First-principles data

When GeSe (orthorhombic layered, Pnma) is measured, the ionisation energy is 5.48 eV (XPS). At the HSE06 level, a freestanding sheet of α-GeSe (1-layer slab) shows an IP of 4.78 eV.

When KCl (Fm-3m) is measured, the ionisation energy is 8.6 eV (slow-electron absorption). At the r2SCAN level, the (001) facet of rock-salt KCl (space group Fm-3m, cubic) (film thickness 9.4 Å) shows an IP of 6.53 eV.

According to PBEsol, a (11-20)-oriented slab of MgSiAs2 (thickness: approx. 10 Å, indexing: ordered cell, substitution: P for outermost As) has an IP of 4.77 eV.

At the LDA level, a freestanding sheet of BiSbSe2Te (space group R3m, rhombohedral) (1-layer slab) shows an IP of 5.81 eV.

At the PBE level, the (11-20) facet of MgS2 (space group R-3m, rhombohedral) (film thickness 10.0 Å) shows an IP of 5.03 eV.

According to PBEsol+D3, the (0001) facet of corundum-type Ga2O3 (film thickness 6.7 Å) has an IP of 6.97 eV.

At the LDA level, the (100) surface of YZnAsO (space group P4/nmm) (4.0 Å film) shows an IP of 4.38 eV.

According to PBE0@PBE, a freestanding sheet of 2H-PbI2 (thickness of 2 layers) has an IP of 7.16 eV.

According to HSE06, the (11-20) facet of MgGeN2 (space group P3m1, trigonal) (film thickness 11.2 Å) has an IP of 5.53 eV.

According to r2SCAN, the (010) facet of ordered Sn0.5Ge0.5 (space group P21/m, monoclinic) (H-capped slab of thickness 6.6 Å) has an IP of 4.79 eV.

According to PBE, the (100) facet of ZrO2 (space group P42/nmc, tetragonal) (film thickness 5.4 Å) has an IP of 4.95 eV.

According to LDA, a freestanding sheet of ordered Sn0.75Si0.25S2 has an IP of 6.74 eV.